AuSe (space group C2/c) | r2SCAN | V/N: 23 A^3/atom [expt.: AuSe (C2/m): volume 23.11 Å³/atom (diffraction)]
GeFBr (space group C2/m, #12) | r2SCAN+rVV10 | mean first-shell distance ⟨R⟩ for the F site: 1.870 angstrom
ordered ZnS0.5Se0.5 (space group Cm, #8) | r2SCAN | min. S–1NN distance: 2.332 angstrom | longest S–neighbour distance in the first coordination sphere: 2.363 angstrom
Ba3Te2O9 (space group R-3m, #166) | PET-OMat-S (machine-learned potential) (remark: without LO-TO splitting) | top zone-centre optical mode: 711 cm-1
LuBiO4 (space group I41/a) | r2SCAN (remark: doubtful) | mh* (harmonic average over directions): 1.608 m_e
Be8CoIrAl2 (space group P-4m2, #115) | r2SCAN (remark: doubtful) | me*: 0.37 m_e
LaIr2Ga2 (space group P4/nmm, #129) | PBEsol | N(E) within ~0.2 eV of EF: 0.453 states/eV per atom | polycrystalline shear modulus in the Voigt-Reuss-Hill approximation: 41.04 GPa | E_VRH: 112.7 GPa | elastic constant C11: 209.8 GPa | elastic constant C12: 99.45 GPa | elastic constant C13: 125.7 GPa
V4FeSe4 (space group I4/m, #87), in the unit cell of V4FeS4 | r2SCAN | mean nearest-neighbour distance: 2.374 angstrom | average nearest-neighbor distance at the 6-coordinate Se site: 2.444 angstrom
CoPd2 (space group Immm), +2.25% biaxial strain in the (001) plane | LDA | orbital moment of the most magnetic element: 0.113 Bohr magnetons | strain energy: 14.18 meV per atom | mean in-plane normal stress in the tension-positive convention: 7.651 GPa
TiOsFeAl (space group F-43m, #216), ε_biax = +3.6% in the (001) plane | PBEsol | density ρ: 9.780 g/cc | mean nearest-neighbour distance: 2.608 angstrom | min. Os–1NN distance: 2.608 angstrom | longest Os–neighbour distance in the first coordination sphere: 2.608 angstrom | strain perpendicular to the (001) plane: -3.054 %
Co2Pd2Cu3 (space group Imm2, #44), under uniaxial strain of +2% in the [100] direction, other dimensions fixed | PBEsol | mean nearest-neighbour distance: 2.536 angstrom | min. Pd–1NN distance: 2.549 angstrom | longest Pd–neighbour distance in the first coordination sphere: 2.667 angstrom
HfZnBi (space group I4/mmm, #139), sheared by +1.5% between the [110] and [001] axes | PET-OMAD-S (machine-learned potential) | strain energy: 0.503 meV per atom | shear stress: 0.492 GPa